Relaxed structures from a DFT study of Cu on Zr's site in HfZrO4 (Cmmm)

They can include metastable forms and reference structures, such as a clean host or a free molecule. Learned potentials proposed many of the starting structures, and made any amorphous part.

A periodic cell (CuHf12O48Zr11, charge +1, net moment 2 μB), relaxed in HSE06:
72
Lattice="6.855 -6.8707 0 -6.855 -6.8707 0 0 0 -9.7154" pbc="T T T"
O -1.35 -10.29 -9.696
O 1.353 -10.346 -9.693
Hf -6.787 -6.879 -9.682
O 4.77 -6.878 -9.683
O -1.35 -3.467 -9.696
O 1.353 -3.411 -9.693
O -4.735 -6.879 -9.621
O -0.014 -12.416 -8.06
Zr 0.004 -10.306 -8.092
O 3.413 -8.998 -8.092
O -3.457 -8.928 -8.081
O 0.029 -8.215 -8.098
Cu -3.373 -6.879 -8.112
Zr 3.345 -6.879 -8.111
O 0.029 -5.542 -8.098
O -3.457 -4.829 -8.081
O 3.413 -4.759 -8.092
Zr 0.004 -3.451 -8.092
O -0.014 -1.341 -8.06
O -1.357 -10.288 -6.49
O 1.351 -10.34 -6.482
O -2.135 -6.879 -6.53
Hf -0.072 -6.878 -6.496
O 2.066 -6.879 -6.459
O 4.684 -6.879 -6.468
Hf 6.692 -6.879 -6.464
O -1.358 -3.469 -6.49
O 1.351 -3.417 -6.483
Hf 3.425 -10.216 -6.409
O -4.849 -6.879 -6.377
Hf 3.425 -3.541 -6.409
O -0.025 -12.413 -4.862
O -3.441 -8.976 -4.884
O -0.016 -8.211 -4.861
O -0.016 -5.547 -4.861
O -3.441 -4.781 -4.884
O -0.025 -1.344 -4.862
Zr -0.007 -10.308 -4.848
O 3.422 -8.987 -4.818
Zr -3.281 -6.879 -4.802
Zr 3.374 -6.879 -4.823
O 3.422 -4.77 -4.818
Zr -0.007 -3.449 -4.848
O 4.781 -6.878 -3.254
O -1.337 -10.297 -3.234
O 1.329 -10.334 -3.242
Hf -3.435 -10.242 -3.23
Hf -6.792 -6.878 -3.228
O -4.728 -6.879 -3.239
O -2.065 -6.879 -3.196
Hf 0.029 -6.879 -3.225
O 2.108 -6.879 -3.211
Hf -3.435 -3.515 -3.23
O -1.337 -3.46 -3.234
O 1.329 -3.424 -3.242
O 0.014 -12.419 -1.6
Zr 0 -10.315 -1.619
O -3.441 -8.997 -1.596
O 3.439 -8.987 -1.65
O 0.048 -8.225 -1.625
Zr 3.516 -6.879 -1.618
O 0.048 -5.532 -1.626
O -3.441 -4.76 -1.596
O 3.439 -4.77 -1.65
Zr 0 -3.442 -1.619
O 0.014 -1.338 -1.6
Zr -3.443 -6.879 -1.486
Hf 3.43 -10.227 -0.064
O -2.018 -6.879 -0.082
Hf 3.43 -3.53 -0.064
Hf -0.018 -6.878 -0.008
O 2.123 -6.879 -0.031

A periodic cell (CuHf12O48Zr11, net moment 3 μB), relaxed in HSE06 with forces of up to 0.17 eV/Å left:
72
Lattice="6.855 -6.8707 0 -6.855 -6.8707 0 0 0 -9.7154" pbc="T T T"
O -1.353 -10.274 -9.702
Hf -6.809 -6.86 -9.707
Hf -0.042 -6.861 -9.707
O -4.74 -6.847 -9.657
O -2.112 -6.847 -9.657
Hf -3.426 -3.506 -9.708
O 1.357 -3.403 -9.701
O -0.025 -12.394 -8.1
Zr 0.013 -10.297 -8.1
O 3.429 -9.018 -8.1
O -3.426 -8.827 -8.1
O 0.021 -8.195 -8.1
Zr 3.429 -6.908 -8.1
Cu -3.426 -6.759 -8.1
O 0.028 -5.524 -8.1
O -3.426 -4.812 -8.1
O 3.429 -4.742 -8.1
Zr -0.01 -3.426 -8.099
O -0.018 -1.325 -8.1
O -1.353 -10.274 -6.498
O 1.329 -10.311 -6.472
Hf -6.81 -6.861 -6.492
Hf -0.042 -6.86 -6.492
O 2.095 -6.87 -6.479
O 4.763 -6.87 -6.48
O -4.74 -6.847 -6.542
O -2.112 -6.847 -6.543
Hf -3.426 -3.506 -6.492
O -1.326 -3.44 -6.472
O 1.357 -3.403 -6.498
Hf 3.429 -3.534 -6.416
O 0.009 -12.398 -4.865
Zr -0.004 -10.293 -4.857
O -3.426 -9.001 -4.873
O 3.429 -9.009 -4.871
O -0.022 -8.193 -4.868
Zr -3.426 -6.889 -4.926
Zr 3.429 -6.931 -4.862
O -0.006 -5.528 -4.865
O -3.426 -4.785 -4.851
Zr 0.007 -3.423 -4.858
O 0.025 -1.322 -4.868
O 3.429 -4.78 -4.844
Hf -3.426 -10.274 -3.242
O -1.34 -10.306 -3.242
O 1.33 -10.292 -3.242
Hf -6.827 -6.859 -3.242
O -4.751 -6.884 -3.242
O -2.101 -6.884 -3.242
Hf -0.025 -6.859 -3.242
O 2.09 -6.898 -3.242
O 4.768 -6.898 -3.242
Hf -3.426 -3.456 -3.242
O -1.327 -3.421 -3.242
O 1.343 -3.435 -3.242
O 0.009 -12.398 -1.619
Zr -0.004 -10.294 -1.626
O -3.426 -9.001 -1.611
O 3.429 -9.01 -1.613
O -0.022 -8.193 -1.616
Zr -3.426 -6.889 -1.558
Zr 3.429 -6.931 -1.622
O -0.005 -5.528 -1.618
O -3.426 -4.785 -1.633
O 3.429 -4.78 -1.64
Zr 0.007 -3.422 -1.627
O 0.026 -1.322 -1.616
Hf 3.429 -3.534 -0.068
O 1.33 -10.311 -0.012
O 2.095 -6.87 -0.004
O 4.763 -6.87 -0.004
O -1.326 -3.44 -0.012

A periodic cell (CuHf12O48Zr11, charge -2, net moment 1 μB), relaxed in HSE06 with forces of up to 0.21 eV/Å left:
72
Lattice="6.855 -6.8707 0 -6.855 -6.8707 0 0 0 -9.7154" pbc="T T T"
Hf -3.414 -10.261 -9.688
O 1.342 -10.318 -9.713
Hf -6.773 -6.877 -9.693
O -4.73 -6.877 -9.669
O 4.789 -6.877 -9.711
Hf -3.413 -3.494 -9.688
O 1.341 -3.437 -9.713
O -0.003 -12.411 -8.086
Zr 0.01 -10.313 -8.097
O -3.419 -9.007 -8.096
O 3.436 -8.986 -8.096
O 0.024 -8.214 -8.106
Cu -3.412 -6.877 -8.102
Zr 3.437 -6.878 -8.097
O 0.024 -5.541 -8.106
O 3.437 -4.769 -8.096
O -3.419 -4.748 -8.096
Zr 0.009 -3.442 -8.097
O -0.003 -1.343 -8.087
Hf -3.421 -10.261 -6.505
O -1.321 -10.308 -6.48
O 1.334 -10.322 -6.469
Hf -6.828 -6.877 -6.465
O -2.106 -6.877 -6.526
Hf -0.062 -6.877 -6.5
O 2.086 -6.877 -6.48
O 4.75 -6.877 -6.473
Hf -3.421 -3.494 -6.505
O -1.321 -3.447 -6.48
O 1.334 -3.433 -6.469
O -4.841 -6.877 -6.339
Zr -0.003 -10.315 -4.859
O 3.434 -8.984 -4.858
O -0.009 -8.21 -4.87
Zr -3.428 -6.877 -4.923
Zr 3.421 -6.878 -4.866
O -0.008 -5.545 -4.87
O 3.434 -4.77 -4.858
Zr -0.003 -3.44 -4.859
O -0.038 -12.406 -4.837
O -3.4 -8.992 -4.848
O -3.4 -4.763 -4.848
O -0.038 -1.348 -4.837
O -1.321 -10.308 -3.227
O 1.34 -10.317 -3.249
Hf 3.438 -10.291 -3.238
Hf -6.823 -6.877 -3.228
O -4.764 -6.877 -3.244
O -2.071 -6.878 -3.232
Hf -0.013 -6.877 -3.248
O 2.1 -6.877 -3.24
O 4.774 -6.877 -3.236
Hf 3.437 -3.463 -3.238
O -1.321 -3.446 -3.227
O 1.34 -3.437 -3.249
O 0.027 -12.415 -1.607
Zr 0.021 -10.31 -1.617
O -3.435 -8.992 -1.629
O 3.44 -8.984 -1.618
O 0.055 -8.219 -1.639
Zr -3.406 -6.877 -1.557
Zr 3.455 -6.878 -1.61
O 0.055 -5.536 -1.64
O -3.435 -4.763 -1.629
O 3.44 -4.771 -1.619
Zr 0.021 -3.445 -1.617
O 0.027 -1.34 -1.607
O -1.998 -6.877 -0.131
O -1.315 -10.304 -0.007
Hf -0.01 -6.877 -0.012
O 2.123 -6.877 -0.005
O -1.315 -3.451 -0.007

A periodic cell (CuHf12O48Zr11, charge +3), relaxed in DD-RSH-CAM with forces of up to 0.19 eV/Å left:
72
Lattice="6.855 -6.8707 0 -6.855 -6.8707 0 0 0 -9.7154" pbc="T T T"
O -1.372 -10.271 -9.687
Hf 3.421 -10.296 -9.706
Hf -0.017 -6.852 -9.68
Hf 6.689 -6.884 -9.692
O 4.714 -6.838 -9.714
O -1.333 -3.412 -9.71
O -4.705 -7.423 -9.622
O -2.098 -6.809 -9.613
O -4.281 -8.393 -8.87
O 0.031 -12.418 -8.11
Zr 0.012 -10.292 -8.094
O 3.422 -8.919 -8.092
O 0.04 -8.182 -8.064
Zr 3.385 -6.872 -8.108
O -3.449 -4.658 -8.09
O 3.426 -4.652 -8.112
Zr -0.006 -3.437 -8.094
O -0.058 -1.315 -8.071
Cu -3.179 -6.524 -8.046
O 0.007 -5.544 -8.04
O -4.648 -6.792 -6.637
O -1.374 -10.277 -6.488
O 1.325 -10.284 -6.469
Hf 3.426 -10.282 -6.49
Hf 6.753 -6.853 -6.484
O 4.754 -6.81 -6.477
O -1.323 -3.418 -6.465
O 1.377 -3.409 -6.495
O -2.012 -6.955 -6.395
Hf 0.184 -6.873 -6.448
O 2.186 -6.824 -6.44
Hf 3.428 -3.668 -6.327
O 0.074 -12.422 -4.863
O -3.448 -8.972 -4.946
O 0.044 -8.193 -4.85
O 0.028 -5.538 -4.862
O -3.444 -4.841 -4.915
Zr 0.006 -3.419 -4.857
O 0.077 -1.291 -4.871
Zr 0.014 -10.297 -4.849
O 3.442 -9.012 -4.819
Zr 3.513 -6.976 -4.803
O 3.445 -4.816 -4.785
Zr -3.49 -6.888 -4.702
O -1.333 -10.304 -3.251
O -2.074 -6.891 -3.255
O -1.339 -3.463 -3.259
O 1.329 -10.322 -3.226
Hf -3.428 -10.248 -3.232
Hf -6.815 -6.859 -3.202
Hf 0.068 -6.859 -3.236
O 2.129 -6.891 -3.247
O 4.794 -6.886 -3.205
Hf -3.435 -3.505 -3.227
O 1.339 -3.409 -3.236
O -4.697 -6.896 -3.134
O 3.43 -9.002 -1.655
O 3.428 -4.779 -1.679
O 0.054 -12.427 -1.556
Zr -0.006 -10.288 -1.612
O -3.358 -8.984 -1.642
O -0.038 -8.177 -1.604
Zr -3.182 -6.885 -1.581
Zr 3.391 -6.944 -1.635
O -0.037 -5.551 -1.621
O -3.442 -4.82 -1.573
Zr -0.022 -3.437 -1.623
O -0.005 -1.318 -1.589
Hf 3.414 -3.563 -0.145
O 1.316 -10.266 -0.005
O 2.1 -6.832 0
O 1.327 -3.504 -0.021

A periodic cell (CuHf12O48Zr11, charge +2, net moment 1 μB), relaxed in DD-RSH-CAM with forces of up to 0.41 eV/Å left:
72
Lattice="6.855 -6.8707 0 -6.855 -6.8707 0 0 0 -9.7154" pbc="T T T"
O -1.385 -10.281 -9.69
O 1.32 -10.282 -9.714
Hf 6.623 -6.889 -9.699
Hf -0.041 -6.847 -9.686
O 4.685 -6.847 -9.71
Hf -3.431 -3.438 -9.707
O -1.335 -3.411 -9.713
O -2.127 -6.76 -9.597
O -4.521 -7.387 -9.355
O -3.986 -8.395 -8.744
O 0.03 -12.416 -8.147
Zr 0.002 -10.289 -8.095
O 3.408 -8.965 -8.085
O 0.031 -8.188 -8.089
Zr 3.337 -6.899 -8.062
O 0.035 -5.527 -8.074
O -3.419 -4.729 -8.086
O 3.408 -4.664 -8.103
Zr -0.008 -3.439 -8.092
O -0.022 -1.319 -8.103
Cu -3.244 -6.533 -7.95
O -4.671 -6.794 -6.569
O -1.374 -10.293 -6.492
O 1.318 -10.303 -6.469
Hf 0.007 -6.859 -6.47
Hf -6.779 -6.843 -6.501
O -2.087 -6.84 -6.532
O 4.775 -6.829 -6.502
Hf -3.434 -3.445 -6.459
O -1.325 -3.424 -6.469
O 1.373 -3.399 -6.491
O 2.125 -6.843 -6.436
Hf 3.425 -3.655 -6.322
O 0.038 -12.411 -4.851
Zr -0.001 -10.295 -4.85
O -3.424 -9.018 -4.903
O -0.007 -8.19 -4.861
Zr -3.47 -6.888 -4.944
O 0.023 -5.527 -4.854
O -3.43 -4.786 -4.856
Zr -0.004 -3.413 -4.856
O 0.059 -1.296 -4.867
O 3.444 -9.01 -4.835
Zr 3.543 -6.967 -4.846
O 3.442 -4.815 -4.784
O -2.056 -6.882 -3.279
Hf 0.063 -6.858 -3.252
O 2.126 -6.914 -3.264
O -1.336 -10.311 -3.231
O 1.319 -10.298 -3.224
Hf -3.43 -10.237 -3.228
Hf -6.78 -6.86 -3.217
O -4.674 -6.895 -3.207
O 4.793 -6.903 -3.203
Hf -3.437 -3.498 -3.23
O -1.336 -3.434 -3.241
O 1.335 -3.411 -3.234
Zr -3.188 -6.885 -1.694
Zr 3.366 -6.949 -1.654
O 3.408 -4.791 -1.674
O 0.054 -12.427 -1.557
Zr -0.007 -10.287 -1.606
O -3.388 -8.983 -1.616
O 3.422 -9.009 -1.62
O -0.05 -8.178 -1.604
O -0.026 -5.543 -1.627
O -3.453 -4.818 -1.583
Zr -0.015 -3.434 -1.623
O 0.025 -1.313 -1.582
Hf 3.397 -3.593 -0.13
O 2.086 -6.843 -0.005
O 1.327 -3.468 -0.011

A periodic cell (CuHf12O48Zr11, charge +2, net moment 3 μB), relaxed in DD-RSH-CAM with forces of up to 0.30 eV/Å left:
72
Lattice="6.855 -6.8707 0 -6.855 -6.8707 0 0 0 -9.7154" pbc="T T T"
O -1.384 -10.28 -9.69
Hf 6.619 -6.891 -9.7
Hf -0.043 -6.847 -9.69
O 4.681 -6.844 -9.709
Hf -3.435 -3.444 -9.707
O -1.337 -3.409 -9.714
O -2.123 -6.755 -9.62
O -4.541 -7.381 -9.293
O -3.947 -8.361 -8.718
O 0.034 -12.418 -8.148
Zr 0 -10.29 -8.095
O 3.403 -8.967 -8.086
O 0.025 -8.188 -8.091
Zr 3.33 -6.902 -8.061
O 0.039 -5.527 -8.077
O -3.42 -4.729 -8.088
O 3.405 -4.664 -8.1
Zr -0.011 -3.441 -8.092
O -0.025 -1.32 -8.102
Cu -3.245 -6.558 -7.967
O -4.679 -6.806 -6.567
O -1.376 -10.295 -6.494
O 1.315 -10.303 -6.469
Hf 0.001 -6.859 -6.469
Hf -6.781 -6.842 -6.501
O -2.079 -6.836 -6.518
O 4.774 -6.827 -6.505
Hf -3.436 -3.452 -6.463
O -1.325 -3.426 -6.468
O 1.372 -3.396 -6.495
O 2.129 -6.842 -6.432
Hf 3.424 -3.662 -6.314
Zr -3.474 -6.886 -4.954
Zr -0.004 -10.295 -4.851
O -3.426 -9.017 -4.907
O -0.004 -8.192 -4.863
O 0.033 -5.526 -4.854
O -3.439 -4.785 -4.856
Zr -0.001 -3.413 -4.858
O 0.062 -1.296 -4.866
O 0.037 -12.411 -4.85
O 3.443 -9.012 -4.838
Zr 3.552 -6.967 -4.847
O 3.437 -4.817 -4.775
O -2.048 -6.88 -3.294
Hf 0.074 -6.859 -3.256
O 2.132 -6.917 -3.264
O -1.341 -10.308 -3.23
O 1.316 -10.298 -3.225
Hf -3.433 -10.227 -3.232
Hf -6.774 -6.86 -3.217
O -4.668 -6.896 -3.204
O 4.799 -6.902 -3.201
Hf -3.441 -3.494 -3.233
O -1.338 -3.435 -3.246
O 1.334 -3.407 -3.231
Zr 3.369 -6.952 -1.653
Zr -3.17 -6.877 -1.713
O 3.413 -4.789 -1.676
O 0.059 -12.429 -1.555
Zr -0.011 -10.289 -1.608
O -3.399 -8.979 -1.603
O 3.424 -9.009 -1.62
O -0.052 -8.178 -1.606
O -0.028 -5.543 -1.633
O -3.454 -4.818 -1.588
Zr -0.019 -3.436 -1.625
O 0.028 -1.312 -1.58
Hf 3.392 -3.604 -0.127
O 1.317 -10.281 0
O 2.087 -6.837 -0.009
O 1.326 -3.474 -0.016

A periodic cell (CuHf12O48Zr11, charge +1, net moment 2 μB), relaxed in DD-RSH-CAM with forces of up to 0.12 eV/Å left:
72
Lattice="6.855 -6.8707 0 -6.855 -6.8707 0 0 0 -9.7154" pbc="T T T"
O -1.355 -10.287 -9.687
O 1.327 -10.317 -9.713
Hf -0.054 -6.867 -9.686
O 4.7 -6.876 -9.701
Hf 6.695 -6.866 -9.702
Hf -3.422 -3.49 -9.692
O -1.323 -3.437 -9.712
O 1.356 -3.411 -9.69
O -2.142 -6.856 -9.622
O -4.739 -6.844 -9.562
O -0.024 -12.41 -8.108
Zr 0.017 -10.299 -8.086
O 3.413 -9.018 -8.083
O -3.428 -8.817 -8.092
O 0.018 -8.2 -8.083
Zr 3.352 -6.919 -8.062
O 0.03 -5.535 -8.085
O -3.431 -4.82 -8.096
O 3.414 -4.747 -8.086
Zr -0.009 -3.443 -8.086
O -0.004 -1.324 -8.109
Cu -3.36 -6.743 -8.032
O -4.715 -6.854 -6.561
O -1.353 -10.291 -6.486
O 1.322 -10.326 -6.461
Hf -6.806 -6.864 -6.491
Hf -0.037 -6.865 -6.476
O 4.761 -6.878 -6.49
O -2.118 -6.847 -6.544
Hf -3.43 -3.508 -6.476
O -1.325 -3.442 -6.465
O 1.353 -3.403 -6.486
O 2.098 -6.875 -6.443
Hf 3.429 -3.552 -6.393
O 0.018 -12.416 -4.853
O -3.429 -9.007 -4.86
O 3.436 -9.021 -4.851
O -0.024 -8.196 -4.859
Zr -3.458 -6.895 -4.945
Zr 3.484 -6.945 -4.853
O -0.003 -5.536 -4.854
O 0.036 -1.317 -4.859
Zr -0.003 -10.299 -4.847
O -3.431 -4.794 -4.841
O 3.437 -4.787 -4.824
Zr -0.003 -3.428 -4.849
O -2.082 -6.89 -3.263
Hf -3.432 -10.284 -3.228
O -1.338 -10.312 -3.225
O 1.32 -10.305 -3.226
Hf -6.808 -6.868 -3.224
O -4.718 -6.894 -3.221
Hf 0.025 -6.866 -3.245
O 2.107 -6.905 -3.248
O 4.772 -6.906 -3.214
Hf -3.433 -3.47 -3.231
O -1.327 -3.43 -3.226
O 1.332 -3.436 -3.227
Zr -3.271 -6.893 -1.663
O 0.01 -12.414 -1.589
Zr -0.001 -10.293 -1.608
O -3.439 -8.987 -1.583
O 3.422 -9.019 -1.606
O -0.043 -8.188 -1.608
Zr 3.383 -6.945 -1.632
O -0.023 -5.545 -1.611
O -3.443 -4.813 -1.597
O 3.421 -4.79 -1.629
Zr 0 -3.435 -1.611
O 0.028 -1.32 -1.585
Hf 3.428 -3.559 -0.061
O 2.075 -6.88 0

A periodic cell (CuHf12O48Zr11, net moment 3 μB), relaxed in DD-RSH-CAM with forces of up to 0.14 eV/Å left:
72
Lattice="6.855 -6.8707 0 -6.855 -6.8707 0 0 0 -9.7154" pbc="T T T"
O -1.35 -10.277 -9.701
Hf -6.804 -6.86 -9.704
Hf -0.048 -6.859 -9.704
Hf -3.426 -3.503 -9.71
O 1.354 -3.406 -9.701
O -4.728 -6.847 -9.644
O -2.124 -6.847 -9.643
O -0.022 -12.397 -8.1
Zr 0.019 -10.302 -8.1
O 3.429 -9.019 -8.1
O -3.426 -8.825 -8.1
O 0.013 -8.197 -8.1
Zr 3.429 -6.91 -8.1
Cu -3.426 -6.747 -8.1
O 0.025 -5.527 -8.1
O -3.426 -4.805 -8.1
O 3.429 -4.736 -8.1
Zr -0.016 -3.431 -8.1
O -0.01 -1.327 -8.1
O -4.727 -6.847 -6.556
O -2.124 -6.847 -6.555
O -1.35 -10.277 -6.498
O 1.325 -10.311 -6.476
Hf -6.804 -6.86 -6.496
Hf -0.048 -6.86 -6.496
O 2.099 -6.868 -6.481
O 4.76 -6.869 -6.482
Hf -3.426 -3.503 -6.49
O -1.322 -3.441 -6.476
O 1.353 -3.406 -6.498
Hf 3.429 -3.538 -6.406
O 0.01 -12.402 -4.866
Zr 0.004 -10.293 -4.862
O -3.426 -9 -4.873
O 3.429 -9.012 -4.867
O -0.025 -8.19 -4.87
Zr -3.425 -6.88 -4.926
Zr 3.429 -6.936 -4.866
O -0.007 -5.531 -4.866
O -3.426 -4.783 -4.853
Zr 0 -3.423 -4.862
O 0.029 -1.319 -4.87
O 3.429 -4.779 -4.842
Hf -3.426 -10.272 -3.242
O -1.331 -10.306 -3.242
O 1.323 -10.294 -3.242
Hf -6.829 -6.862 -3.242
O -4.749 -6.885 -3.241
O -2.103 -6.885 -3.243
Hf -0.022 -6.862 -3.242
O 2.097 -6.895 -3.242
O 4.761 -6.895 -3.242
Hf -3.426 -3.459 -3.242
O -1.32 -3.424 -3.242
O 1.334 -3.435 -3.242
O 0.01 -12.402 -1.618
Zr 0.003 -10.294 -1.622
O -3.425 -9 -1.611
O 3.429 -9.012 -1.617
O -0.025 -8.19 -1.614
Zr -3.426 -6.88 -1.558
Zr 3.429 -6.936 -1.618
O -0.007 -5.531 -1.618
O -3.425 -4.783 -1.631
O 3.429 -4.779 -1.642
Zr -0.001 -3.422 -1.622
O 0.028 -1.319 -1.614
Hf 3.429 -3.538 -0.078
O 1.325 -10.311 -0.008
O 2.098 -6.869 -0.002
O 4.759 -6.868 -0.003
O -1.322 -3.44 -0.008

A periodic cell (CuHf12O48Zr11, charge -2, atomic moments summing to 1 μB), relaxed in r2SCAN with forces of up to 0.13 eV/Å left:
72
Lattice="6.855 -6.8707 0 -6.855 -6.8707 0 0 0 -9.7154" pbc="T T T"
Hf -3.433 -10.257 -9.686
O 1.333 -10.314 -9.714
Hf -6.796 -6.877 -9.692
O 4.784 -6.878 -9.712
Hf -3.434 -3.498 -9.686
O 1.333 -3.44 -9.714
O -4.759 -6.876 -9.647
O -0.028 -12.418 -8.087
Zr -0.009 -10.313 -8.096
O -3.434 -9.017 -8.096
O 3.418 -8.991 -8.096
O 0.004 -8.206 -8.106
Cu -3.443 -6.877 -8.085
Zr 3.418 -6.877 -8.096
O 0.005 -5.548 -8.107
O 3.417 -4.764 -8.097
O -3.435 -4.738 -8.096
Zr -0.01 -3.442 -8.096
O -0.027 -1.336 -8.087
Hf -3.441 -10.258 -6.506
O -1.353 -10.312 -6.478
O 1.326 -10.317 -6.469
Hf -6.839 -6.877 -6.468
O -2.114 -6.876 -6.535
Hf -0.078 -6.877 -6.501
O 2.052 -6.877 -6.483
O 4.748 -6.877 -6.472
Hf -3.441 -3.497 -6.506
O -1.353 -3.446 -6.478
O 1.326 -3.437 -6.469
O -4.857 -6.877 -6.375
Zr -0.02 -10.315 -4.86
O 3.416 -8.99 -4.86
O -0.03 -8.202 -4.871
Zr -3.448 -6.877 -4.926
Zr 3.402 -6.878 -4.867
O -0.029 -5.552 -4.87
O 3.415 -4.765 -4.859
Zr -0.021 -3.439 -4.86
O -0.044 -12.415 -4.839
O -3.423 -8.996 -4.846
O -3.423 -4.759 -4.845
O -0.044 -1.34 -4.84
O -1.353 -10.313 -3.228
O 1.334 -10.31 -3.249
Hf 3.417 -10.293 -3.239
Hf -6.835 -6.877 -3.23
O -4.792 -6.878 -3.247
O -2.084 -6.877 -3.232
Hf -0.039 -6.877 -3.248
O 2.066 -6.878 -3.24
O 4.769 -6.878 -3.238
Hf 3.417 -3.462 -3.239
O -1.353 -3.44 -3.228
O 1.334 -3.444 -3.249
O 0.013 -12.424 -1.607
Zr 0.002 -10.31 -1.618
O -3.456 -8.996 -1.631
O 3.422 -8.991 -1.617
O 0.03 -8.211 -1.639
Zr 3.432 -6.878 -1.611
O 0.03 -5.544 -1.639
O -3.456 -4.759 -1.632
O 3.422 -4.764 -1.618
Zr 0.001 -3.445 -1.618
O 0.014 -1.331 -1.606
Zr -3.43 -6.878 -1.548
O -2.013 -6.878 -0.117
O -1.346 -10.308 -0.009
Hf -0.033 -6.877 -0.011
O 2.09 -6.877 -0.004
O -1.346 -3.448 -0.009
